Q: What does r2SCAN+U and HSE06 give for tetragonal spinel cobalt manganite?
A: The low-frequency dielectric constant is 11.

Q: What does r2SCAN+rVV10 and PBEsol+U give for Cu2MnSiTe4 (I-42m)?
A: The low-frequency dielectric constant is 13.

Task: estimate the r²SCAN result for BaSnTeO6 (P-31c).
Answer: low-frequency dielectric constant 9

Q: What does r²SCAN give for Pb3(PO4)2 (lead orthophosphate) (C2/c)?
A: The low-frequency dielectric constant is 19.

Task: estimate the r2SCAN+U+rVV10 and HSE06 result for Co(NH3)2Cl2 (C2/m).
Answer: low-frequency dielectric constant 5

Q: What does r²SCAN give for Ta2Co2AlSb (tantalum cobalt aluminum antimonide) (I-42d)?
A: The low-frequency dielectric constant is 30.

Task: estimate the r²SCAN result for MgS2O7 (magnesium disulfate) (P-1).
Answer: low-frequency dielectric constant 4

Task: estimate the r²SCAN result for LiBC (lithium borocarbide) (P63/mmc).
Answer: low-frequency dielectric constant 15
In the lab, LiBC (P63/mmc) shows a static permittivity of 15 (Lorentz-oscillator fit of infrared reflectivity).

Task: estimate the r²SCAN result for Cu3VTe2Se2 (Cmm2).
Answer: low-frequency dielectric constant 10

Task: estimate the r²SCAN result for stillwellite-type PrGeBO5 (P31).
Answer: low-frequency dielectric constant 10

Task: estimate the r2SCAN and r2SCAN+rVV10 result for ZnIn3AsTe4 (P1).
Answer: low-frequency dielectric constant 12

Task: estimate the r2SCAN+U and HSE06 result for Mn3Cr3O8 (manganese chromium oxide) (C2/m).
Answer: low-frequency dielectric constant 10

Task: estimate the r2SCAN+U and HSE06 result for MnTi(SO4)3 (R3c).
Answer: low-frequency dielectric constant 12

Task: estimate the r2SCAN+rVV10 and HSE06 result for C8H8Cl2CoN4 (I4122).
Answer: low-frequency dielectric constant 4

Task: estimate the r2SCAN+U and HSE06 result for CaFeSbO5 (C2/c).
Answer: low-frequency dielectric constant 13

Task: estimate the r2SCAN+U and HSE06 result for AgNi2RuO6 (silver nickel ruthenium oxide) (R3).
Answer: low-frequency dielectric constant 28

Task: estimate the r²SCAN result for AgGa(SO4)2 (C2/m).
Answer: low-frequency dielectric constant 8

Q: What does r2SCAN+U and HSE06 give for ZrWO4 (zirconium tungsten oxide) (I41/amd)?
A: The low-frequency dielectric constant is 23.

Task: estimate the r2SCAN and r2SCAN+rVV10 result for InSe3 (indium selenide) (P1).
Answer: low-frequency dielectric constant 12

Task: estimate the r2SCAN and r2SCAN+rVV10 result for SrTe2F10 (C2/c).
Answer: low-frequency dielectric constant 10

Task: estimate the r2SCAN and r2SCAN+rVV10 result for ordered Hg0.5Zn0.5Te (I-42d).
Answer: low-frequency dielectric constant 16

Q: What does r²SCAN give for ordered In0.125Al0.875N (Cm)?
A: The low-frequency dielectric constant is 9.

Q: What does r²SCAN give for BaCu2O2 (barium copper oxide) (I41/amd)?
A: The low-frequency dielectric constant is 15.

Q: What does r2SCAN and r2SCAN+rVV10 give for BaAu2GeSe2S2 (C2)?
A: The low-frequency dielectric constant is 12.

Q: What does r2SCAN+U and HSE06 give for K2VO(P2O7) (P4bm)?
A: The low-frequency dielectric constant is 6.

Q: What does r2SCAN and HSE06 give for 6H-Ba3ZnRu2O9?
A: The low-frequency dielectric constant is 21.

Q: What does r2SCAN and r2SCAN+rVV10 give for Ba2SrIn2As4 (C2/m)?
A: The low-frequency dielectric constant is 20.

Task: estimate the r2SCAN and r2SCAN+rVV10 result for K4(CO3)2·3H2O (C2/c).
Answer: low-frequency dielectric constant 6

Task: estimate the r2SCAN and r2SCAN+rVV10 result for Rb2CuVS4 (rubidium copper vanadium sulfide) (Fddd).
Answer: low-frequency dielectric constant 7

Q: What does r2SCAN and HSE06 give for Er2CuB4O10 (P21/c)?
A: The low-frequency dielectric constant is 10.

Q: What does r2SCAN+U and HSE06 give for NiCr2TiO6 (nickel chromium titanium oxide) (R3)?
A: The low-frequency dielectric constant is 14.

Q: What does r²SCAN give for maricite-type AgMgVO4?
A: The low-frequency dielectric constant is 18.